Computed values

Compound  Space group  System  Theory  Remark  Result  lab value
Nb2S  P4/mmm  -  rev-vdW-DF2  -  net magnetization 0.00 Bohr magnetons per atom  -
USi3  Pm-3m  -  r²SCAN  -  average volume per atom 16.3 Å³ per atom  volume = 16.36 Å³/atom (diffraction)
Li2PdSi  F-43m  -  r²SCAN  -  density 4.78 g/cc; energy above the convex hull of competing phases 11 meV/atom; E_coh per atom 3.52 eV per atom; D(E_F) 0.32 per eV per atom  -
Se2S  C2  (201) surface  r2SCAN+rVV10  -  surface energy γ 0.24 J/m²  -
β-In2Se3  R-3m  carriers: both  HSE  -  smallest HSE06-calculated vertical energy distance from the hole band to the next band near the VB edge 0.30 eV; HSE06-calculated contrast of electron vs. hole directions 3.4; HSE06 mean effective mass m* of the heavier charge carrier 0.58 m_0  -
YNb3O6  P6322  -  HSE  -  theoretical energy band gap 2.22 eV  -
Tl3BSe3  P6_3/m  (13-40) surface  r²SCAN  -  surface energy γ 0.03 J/m²  -
Tb2CrTaO7  P4122  -  r2SCAN+U  -  E_form -3.45 eV per atom  -
GaSbO4  I4_1md  temperature: 300  Boltzmann equation in the hybrid HSE06  -  HSE06-BTE ⟨κ_l⟩ at 300 K 25.18 W/(m K); smallest principal value of the lattice thermal conductivity tensor at 300 K (HSE06) 23.6 W/(m K); HSE06 Boltzmann-transport lattice thermal conductivity anisotropy (highest/lowest direction) at 300 K 1.20; mean relative phonon linewidth at 300 K (BTE, HSE06) 1.07 %; wave-like tunneling fraction of κ_L at 300 K from the Boltzmann transport equation with HSE06 2.27 %  -
V7Fe17Ga4Al4  I4/mmm  -  r²SCAN  the magnetic order is undecided  maximum magnetic moment on an individual atom 2.51 μB; absolute spin polarisation at the Fermi level 7 %; energy of the lowest non-ferromagnetic order relative to the ferromagnetic state -62 meV per magnetic atom  -
ScHfCu  I4mm  -  r²SCAN  -  signed spin polarisation of the current (majority +, minority −) 1 %; ħω_p (minimum over directions) 2.63 eV; intraband plasma frequency maximised over crystal directions 3.81 eV; ρλ figure of merit 14.3 10⁻¹⁶ Ω m²; best-axis ρλ product 12.0 10⁻¹⁶ Ω m²; ρ × λ (worst-case axis) 22.6 10⁻¹⁶ Ω m²  -
WCu3  P4/nmm  -  a learned potential, on a structure that the potential relaxed and DFT didn't  -  equilibrium volume V_0 from ML force field relaxation only (no DFT relaxation) 12.75 Å³ per atom; MLFF formation energy E_form of the MLFF-optimised structure without DFT re-optimisation 0.162 eV per atom; ML-potential decomposition energy (negative if stable, structure relaxed by the potential and not by DFT) 162 meV/atom  -
CaGeO3  R-3  -  r²SCAN  -  E_form -2.45 eV per atom  CaGeO3 (P-1): formation enthalpy = -1280 kJ/mol (298 K, thermochemical tables)
MoO2Cl2  Fmm2  -  r2SCAN+rVV10  -  E_form -1.66 eV per atom  MoO2Cl2 (phase not stated): formation enthalpy = -732.1 kJ/mol (298 K)
Cs4Dy3BiSe2S6  R-3m  -  r²SCAN  -  density 5.39 g/cc; energy above the convex hull of competing phases 37 meV/atom  -
CaBe2Sb2  C2/m  -  HSE  -  theoretical energy band gap 0.74 eV  -
CaMgZn2O4  Pmn2_1  -  r2SCAN, of the electrons alone, at long wavelengths  -  linear birefringence 0.051; refractive index 1.874  -
Zn3Si2As6H4  I-42d  -  r2SCANh  without LO-TO splitting  ω_max(Γ) 2265 1/cm  -
HfZr2TiO8  P2_1  -  r2SCAN+rVV10  -  pressure derivative of the average refractive index (dn/dP) 5.37 10⁻³ per GPa; maximum stress-optic coefficient 17.25 per TPa; maximum acousto-optic figure of merit M_2 for longitudinal waves 12.58 10⁻¹⁵ s³/kg; maximum Brillouin figure of merit n⁷p²/(ρv) 943 10⁻⁹ m² s/kg  -
YNiBi  P6_3mc  -  r²SCAN  -  average volume per atom 22.2 Å³ per atom  -
Rb2TeO3  P-3  -  DD-RSH-CAM with spin-orbit coupling  -  theoretical energy band gap 6.83 eV  -
TiIrPt6BeSi  I4mm  -  r²SCAN  -  density 16.46 g/cc; energy above the convex hull of competing phases 43 meV/atom; E_coh per atom 6.17 eV per atom; D(E_F) 0.40 per eV per atom  -
PbBi4Ta2O11Te  Ima2  -  r²SCAN  -  E_form -1.91 eV per atom  -
K3CuO2  Pnnm  -  r2SCAN+U  -  net magnetization 0.00 Bohr magnetons per atom  -